Computed values

Br4 Er1 K1 [P2/c] by hybrid DFT (HSE06) (remark: 4f levels left out) => theoretical direct band gap 5.65 eV
Lu1 Mg1 Tl1 [P$\bar{6}$2m] by DFT (r2SCAN) => shear modulus μ 46.5 GPa, Young's modulus (Y) 112 GPa
TaVCr [Imma] by DFT (r2SCAN) => shear modulus μ 98.9 GPa, Young's modulus (Y) 260 GPa
AgF3 [P6122] by DFT (r2SCAN) => theoretical band gap 0.69 eV
BeB2O4 [I-4] by DFT (r2SCAN) => theoretical band gap 7.65 eV
Cl4 Mn1 Rb2 [I4/mmm] by DFT (PBE) => atomic volume 30.2 Å^3/atom; vs lab value: volume 29.40 Å³/atom (diffraction)
Li1 O6 Os1 U1 [P312] by DFT (r2SCAN) => largest site-resolved magnetic moment 1.22 μB, net magnetization 0.00 T, energy gain of the FM state over the most stable alternative spin configuration -17 meV per magnetic atom
gamma-CuTi-type ZrAg by DFT (r2SCAN) => shear modulus μ 51 GPa, Young's modulus (Y) 132 GPa
As1 Cs1 Cu2 [I4$_1$/amd] by hybrid DFT (HSE06) => E$_{form}$ -0.24 eV atom⁻¹
Ca3 Li4 N6 Si2 [C2/m] by DFT (r2SCAN) => density ρ 2.86 g/cm3, signed distance to the hull of all other phases (positive above) 8 meV per atom, atomization energy per atom 4.53 eV atom⁻¹
B2 Be1 S4 [I$\bar{4}$] by DD-RSH-CAM => theoretical band gap 3.55 eV
Ag1 Ga1 Se2 [P3$_2$21] by r2SCAN+rVV10 => magnetic moment 0.00 Bohr magnetons per atom
Be2 Pt1 S3 [P$\bar{4}$m2] by hybrid DFT (HSE06) => theoretical band gap 2.03 eV
Sr2CoSbO6 [P21/c] by DFT (r2SCAN) => density ρ 6.06 g/cm3, signed distance to the hull of all other phases (positive above) 29 meV per atom, atomization energy per atom 5.02 eV atom⁻¹
Au1 Ge1 Li1 Sr1 [F$\bar{4}$3m] by DFT (PBE) => magnetic moment 0.00 Bohr magnetons per atom
Br1 F4 In1 K2 [P4/mmm] by DFT (r2SCAN) => E$_{form}$ -2.64 eV atom⁻¹